Computed values

TaNiCu₂ [P4mm] was studied in HSE06, where its volume per atom equals 13.1 Å³/atom.

HfNi₂Si₂ [I4/mmm] (under 10 GPa pressure) was studied in HSEsol, where its volume per atom equals 12.5 Å³/atom.

Within optB86b-vdW, FeTe [P6₃/mmc] is found to have a volume per atom of 18.0 Å³/atom. As measured, it has a volume of 17.67 Å³/atom (diffraction).

Within r²SCAN, Cr3Si-type Nb₃Sb (under 8 GPa pressure) is found to have a volume per atom of 17.6 Å³/atom. Measurements on Nb3Sb (Pm-3n) at ambient pressure find a volume of 18.24 Å³/atom (diffraction).

InGa2AlAs2P2 [P2] was studied in r²SCAN, where its volume per atom equals 22.8 Å³/atom.

Within HISS, PtSi₂ [Fm3̄m] is found to have a volume per atom of 15.6 Å³/atom.

Within rev-vdW-DF2, ordered PtS₀.₅SeTe₀.₅ [P3m1] is found to have a volume per atom of 22.8 Å³/atom.

VTaAl₆ [P4/mmm] was studied in r²SCAN, where its volume per atom equals 15.1 Å³/atom.